First-principles data

In3NaP2Te2 [P-4m2]
functional: PBEsol
calculated minimum direct band gap: 0.443 eV

KAlTe2 [P42/m], +3% biaxial strain in the (001) plane
functional: evGW0@PBEsol
calculated minimum direct band gap: 4.170 eV

C2H8ClNOGe [P-1]
functional: HSE06+D3(BJ)
calculated minimum direct band gap: 5.405 eV

stannite CdCu2SiTe4
functional: PBEsol+D3(BJ)
calculated minimum direct band gap: 0.493 eV

K5AgO2Se [P4/mmm], +2% uniaxial strain along [001]
functional: PBEsol+D3
calculated minimum direct band gap: 1.577 eV

Al2CdO4 [R3m]
functional: DD-r2SCANH
calculated minimum direct band gap: 5.284 eV

CH7N7O4 [Pc], P = 4 GPa
functional: LDA
calculated minimum direct band gap: 1.761 eV

SnSe [P4/nmm]
functional: HSEsol
calculated minimum direct band gap: 0.581 eV
expt.: SnSe (orthorhombic layered Pmcn, Pnma): smallest direct gap 1.05 eV (300 K, polarised white-light reflection/transmission)